First-principles data

ThCr2Si2-type Ni₂KSe₂, under 1.5 GPa pressure by GGA-PBE → cell length a 3.933 Å, unit cell dimension c 12.82 Å, ρ 5.265 g/cm^3, average nearest-neighbor distance 2.570 Å, smallest first-neighbour distance of nickel 2.374 Å, maximum first-shell bond length around nickel 2.374 Å [measured: Ni2KSe2 (I4/mmm) at ambient pressure: a = 3.909, c = 13.412 Å (300 K, diffraction)]
zincblende ZnS (F4̄3m, No. 216), under biaxial strain of +1% in the (111) plane, other dimensions fixed by r²SCAN → average nearest-neighbor distance 2.344 Å, smallest first-neighbour distance of zinc 2.344 Å, maximum first-shell bond length around zinc 2.350 Å
orthorhombic HfSi₂O₆ (C222, No. 21), shear strain of +3.6% between the [100] and [001] directions by GGA-PBE → m_e* 0.59 m0
CuPt-ordered In₀.₅Ga₀.₅P (R3m, No. 160) by GGA-PBEsol → minimum optical phonon frequency ω_min at the Γ point (imaginary modes negative) 62.12 1/cm
hexagonal Al₃Hf₂C₄ (P6₃/mmc, No. 194) by r²SCAN → volume per atom 11.7 Å³/atom
monoclinic ordered Al₀.₂₅Ga₀.₇₅P₀.₇₅As₀.₂₅ (Cm, No. 8) by MACE-MPA-0 (machine-learned potential) → volume per atom 21.5 Å³/atom
CsCl-type MnHg (Pm3̄m, No. 221), [001] axis strained by +1%, remaining dimensions unchanged by PET-OMat-S (machine-learned potential) → elastic strain energy 0.537 meV atom⁻¹, uniaxial stress (+ tensile, − compressive) 0.896 GPa
rhombohedral Gd₂Cs₃Cl₆Br₃ (R3̄c, No. 167) by PBE+U → magnetization M 1.00 μB/atom
monoclinic Ta₂ScLaO₈ (C2, No. 5), lattice parameters set to LaYTa₂O₈ values by GGA-PBE → m_e* 1.47 m0
orthorhombic SnBaSTe (Pmm2, No. 25), lattice parameters set to BaNiSTe values by GGA-PBEsol → electronic density of states near the Fermi level (within about 0.2 eV) 0.420 states/eV per atom
ordered Zr₀.₅Ti₀.₅Te₂, isolated sheet, ε_biax = +2.4% in plane by r2SCAN+D3(BJ)-ATM → calculated bandgap energy 0.00 eV
InAu2Sb (P-6m2), on the lattice of InCu2Sb by r²SCAN → electronic density of states near the Fermi level (within about 0.2 eV) 0.253 states/eV per atom, Fermi velocity averaged over the Fermi surface 10.24 10⁵ m/s
tetragonal In₂Pt (I4/mcm, No. 140) by r²SCAN → electronic density of states near the Fermi level (within about 0.2 eV) 0.365 states/eV per atom, G_VRH 36.87 GPa, polycrystalline Young's modulus (Hill) 99.05 GPa, elastic stiffness coefficient c11 156.3 GPa, elastic stiffness coefficient c12 86.57 GPa, elastic stiffness coefficient c13 67.57 GPa
orthorhombic Sn₂SbS₂I₃ (Cmcm, No. 63), +3% biaxial strain parallel to (010) by rev-vdW-DF2 → elastic strain energy 10.75 meV atom⁻¹, mean in-plane stress (negative in compression) 1.851 GPa
hexagonal close-packed Cd by DFT-LDA → volume per atom 19.8 Å³/atom [measured: volume 21.59 Å³/atom (diffraction)]
orthorhombic ordered Sn₀.₂₅Si₀.₇₅O₂ (Cmmm, No. 65), shear strain of +3.38% between the [010] and [001] directions by GGA-PBEsol → calculated min. direct gap 3.307 eV